DFT results

At the HSE06@PBE level, AuAlAsI (R3m) (biaxial ε_∥ = +0.8%, (0001) plane) shows a calculated band-gap energy of 1.7 eV.
According to PBEsol0, LiInSe2 (P-4m2) has a calculated band-gap energy of 2.6 eV. In experiments on LiInSe2 (orthorhombic, Pna21), the band gap is 2.86 eV (direct).
According to HSE06@PBE, ordered Ga0.5Al0.5N (P3m1) (biaxial ε_∥ = -2%, (0001) plane) has a calculated band-gap energy of 4.3 eV.
At the LDA level, ordered Mg0.25Zn0.75O (Pm) ([001], [100] shear strain component = +2.25%) shows a calculated band-gap energy of 1.3 eV. Experiment gives Mg0.25Zn0.75O (alloy, P63mc) a band gap of 3.83 eV (film, optical absorption).
According to LDA, ordered Hf0.5Zr0.5O2 (P21/m) has a calculated band-gap energy of 4.1 eV.
According to r²SCAN, ordered Sn0.25Si0.75O2 (C2/m) (biaxial ε_∥ = +1%, (100) plane) has a calculated band-gap energy of 4.1 eV.
According to r²SCAN, Mg3CdZn2Te6 (P3m1) has a calculated band-gap energy of 1.6 eV.
According to GLLB-SC, a sheet of SnS has a calculated band-gap energy of 2.6 eV.
At the GW (G0W0 from LDA) level, KZrPBr2 (P-6m2) shows a calculated band-gap energy of 1.4 eV.
At the PBE+D3(BJ) level, trigonal SbI3 shows a calculated band-gap energy of 2.0 eV. Experiment gives it a band gap of 2.3 eV.
According to GGA-PBE, Hg4Zn4S7Se (P3m1) (-4.5% uniaxial strain along [0001]) has a calculated band-gap energy of 0.3 eV.
According to HSE06@PBE, LaNbO4 (Cmmm) has a calculated band-gap energy of 3.9 eV. When LaNbO4 (monoclinic fergusonite, C2/c) is measured, the band gap is 4.35 eV (powder, UV-vis diffuse reflectance).
According to WC, a sheet of Ta2Se3S has a calculated band-gap energy of 0.0 eV.
At the revTPSS level, Zr3CN2 (Immm) (+2% uniaxial deformation along [001]) shows a calculated band-gap energy of 0.0 eV.
According to HSE, MgCd2NiO4 (P3m1) has a calculated band-gap energy of 0.0 eV.
According to HSE, Sc4In3N7 (C2/m) (-1% uniaxial deformation along [010]) has a calculated band-gap energy of 2.6 eV.
At the PBE0@PBE level, vacancy-ordered double perovskite Cs2PtCl6 shows a calculated band-gap energy of 4.2 eV. Measurements on it find an optical gap of 2.16 eV (powder).
At the HSE level, Sn2Ge2SeS2Te (Pm) (Pm-type order, 67% pairs of dissimilar atoms) shows a calculated band-gap energy of 0.7 eV.
According to HSE06@PBE, Cs2Pb2Cl3Br3 (Pmmm) (+1.6% uniaxial deformation along [010]) has a calculated band-gap energy of 2.1 eV. When unstrained CsPbBr1.5Cl1.5 (alloy, Pnma) is measured, the band gap is 2.6 eV (diffuse reflectance).
At the HSE06@PBE level, RbTlBi2O4 (C2) shows a calculated band-gap energy of 3.0 eV.
At the GGA-PBEsol level, ZrSiO4 (P-4m2) (under 5 GPa pressure) (remark: doubtful) shows a calculated band-gap energy of 2.0 eV. Measurements on ZrSiO4 (phase not stated) at ambient pressure find a band gap of 6.5 eV (approximate).
According to HSE06@PBE, zinc-blende ZnS (F-43m) (+3% biaxial strain in the (001) plane, other dimensions held) has a calculated band-gap energy of 2.8 eV. Experiment gives unstrained ZnS (zinc blende, F-43m) a band gap of 3.68 eV (direct, bulk).
At the HSE06@PBE level, alpha-LiBO2 shows a calculated band-gap energy of 7.5 eV. Experiment gives it an optical gap of 7.56 eV (vacuum-UV transmission cutoff).
According to LDA, K3Co2Cl7 (I4/mmm) has a calculated band-gap energy of 0.0 eV.
At the LDA level, Mg6GaSb (Pmm2) shows a calculated band-gap energy of 0.0 eV.
According to HSE, rock salt CaSe (+1.5% uniaxial deformation along [110]) has a calculated band-gap energy of 3.1 eV. Experiment gives unstrained CaSe (Fm-3m) a band gap of 3.85 eV.
According to LDA, Ce3Ga (Pm-3m) has a calculated band-gap energy of 0.0 eV.
According to GGA-PBEsol, ordered Mg0.5Zn0.5O (R3m) has a calculated band-gap energy of 1.6 eV. As measured, Mg0.5Zn0.5O (alloy, P63mc) has a band gap of 4.5 eV (film).
According to HSE, Sc6TeSe5 (P3m1) has a calculated band-gap energy of 0.0 eV.
According to HSE06@PBE, defect chalcopyrite ZnIn2Se4 (biaxial ε_∥ = -1%, (001) plane) has a calculated band-gap energy of 1.7 eV. Measurements on unstrained ZnIn2Se4 (defect chalcopyrite, I-4) find a band gap of 1.82 eV (298 K).
At the PBE+D3(BJ) level, InSb (Pmmn) (-2.25% uniaxial deformation along [100]) shows a calculated band-gap energy of 0.0 eV. In experiments on unstrained InSb (sphalerite, F-43m), the band gap is 0.17 eV (300 K, direct).
At the HSE06@PBE level, HfSe2 (P21/c) (+1% biaxial strain in the (100) plane) shows a calculated band-gap energy of 1.4 eV. In experiments on unstrained HfSe2 (phase not stated), the band gap is 1.13 eV (single crystal, 298 K, indirect, E perpendicular to c, optical transmission).